Calculated properties

rock-salt MgO; HSE06 hybrid DFT; theoretical min. direct gap: 6.429 eV; vs observed: band gap = 7.7 eV (direct, optical)
layered hexagonal ScN; DFT (PBEsol); bulk elastic modulus: 172 GPa; vs observed: ScN (Fm-3m): bulk modulus = 221 GPa (powder, synchrotron XRD in a diamond anvil cell to 53.9 GPa)
MgTiS₃ (R3̄, rhombohedral); PET-OMAD-S (machine-learned potential) (remark: without LO-TO splitting); top zone-centre optical mode: 351 cm⁻¹
PbAl₂C₂ (P3̄m1, trigonal); r2SCAN meta-GGA; atomic volume: 14.3 Å3/atom